Computed values

| Compound | Symmetry | Functional | Calculated Eg (direct) [eV] | Calculated band gap with SOC [eV] | experimental value |
|---|---|---|---|---|---|
| KPb2(CO3)2F | P6_3/mmc | HSE06 | 4.90 | 4.13 | band gap 3.9 eV (UV-vis absorption edge) |